Simulation summary

L12 YTl₃; DFT-PBEsol (remark: without LO-TO splitting); highest zone-center phonon 128 cm-1
SrCo₂As₂ in #139; SevenNet-l3i5 (machine-learned potential) (remark: without LO-TO splitting); highest zone-center phonon 242 cm-1
TaNi₃ in #223; DFT-HSE06; volume 12 Å³/atom [experimental value: TaNi3 (Pmmn): volume = 12.22 Å³/atom (diffraction)]
WSi in #129; OFR2; density of states within about 0.2 eV of the Fermi level 0.246 states/eV per atom; mean Fermi velocity 4.713 10⁵ m/s
CsLi₂Bi in #59; DFT-r2SCAN; electron effective mass 0.18 m_e
w-BN; DFT-r2SCAN; theoretical band gap 5.7 eV [experimental value: BN (h-BN, P63/mmc): band gap = 5.9 eV (approximate)]
ZrPt8 in I4/mmm; DFT-r2SCAN; lowest optical phonon at the zone centre (negative if imaginary) 89.23 cm⁻¹
PbCd4TeSe4 in Cm; DD-r²SCANH; theoretical band gap 2.2 eV